First-principles data

Al5As4Sb in Imm2 by r2SCAN+D3(BJ) → CBM effective mass 0.32 m_0
fluorite-type PtSn2 by HSE06 → average volume per atom 22.6 Å³ per atom; vs measured: volume 22.19 Å³/atom (diffraction)
NaTlCdS2 in C2/m by optB88-vdW → E_f -0.93 eV/atom
ZrPdSi2 in No. 166 by SG4 → calculated energy band gap 0.00 eV
BaPt2BAs in No. 107 by HSEsol → average volume per atom 19.4 Å³ per atom
BaGaNbO5 in C2/c by PBEsol → static dielectric constant 68.1
Hf2PtSe6 in No. 148 by MS-B86bl (remark: doubtful) → CBM effective mass 0.91 m_0
Zr6CO5 in P4/mmm by SevenNet-l3i5 (machine-learned potential) → elastic constant C44 60.78 GPa, Poisson's ratio (Hill) 0.346, polycrystalline longitudinal sound velocity 6.978 km/s, transverse acoustic velocity vT in polycrystalline form 3.383 km/s, Debye temperature from elastic wave velocities 478.0 K